Simulation summary

[WC] CuAl2-type chromium diantimonide, moments aligned ferromagnetically: total magnetic moment per atom = 0.68 μB per atom [experiment: CrSb2 (I4/mcm): saturation moment per atom = 0.4 μB (saturation moment)]